Simulation summary

Task: estimate the r2SCAN result for ordered KSn0.25Si1.75As3 (space group C2/c).
Answer: cell volume per atom 26.1 Å³/atom

Q: What does r2SCAN give for beta-molybdenum digermanide?
A: The cell volume per atom is 15.0 Å³/atom.
Measurements on MoGe2 (Pnma) find a volume of 15.65 Å³/atom (diffraction).

Task: estimate the r²SCAN+rVV10 result for calcium tin telluride (CaSnTe2) (space group P4/nmm).
Answer: cell volume per atom 32.0 Å³/atom

Q: What does r2SCAN give for manganese gallium oxide (Mn3GaO6) (space group Ia-3)?
A: The cell volume per atom is 10.3 Å³/atom.

Task: estimate the r2SCAN result for TlGdTi2O6 (space group Pmn21).
Answer: cell volume per atom 12.0 Å³/atom

Task: estimate the HSE06 result for defect pyrochlore thallium niobate.
Answer: cell volume per atom 15.1 Å³/atom

Q: What does r2SCAN give for hafnium titanium nitride (HfTi2N) (space group Cmmm)?
A: The cell volume per atom is 14.8 Å³/atom.

Task: estimate the r²SCAN+rVV10 result for tetragonal scheelite BVO.
Answer: cell volume per atom 12.6 Å³/atom
Experiment gives BiVO4 (Pbcn) a volume of 13.51 Å³/atom (diffraction).

Q: What does r²SCAN+rVV10 give for Li12Mg4Pd5Ge5Te3 (space group R3m)?
A: The cell volume per atom is 16.9 Å³/atom.

Task: estimate the r²SCAN+rVV10 result for SrMn2OTe2 (space group Pmmn).
Answer: cell volume per atom 25.4 Å³/atom

Task: estimate the r²SCAN+rVV10 result for platinum telluride (Pt3Te4) (space group R3m).
Answer: cell volume per atom 24.6 Å³/atom
As measured, Pt3Te4 (R-3m) has a volume of 23.21 Å³/atom (diffraction).

Q: What does r2SCAN give for calcium bismuth fluoride (CaBiF6) (space group R-3)?
A: The cell volume per atom is 17.7 Å³/atom.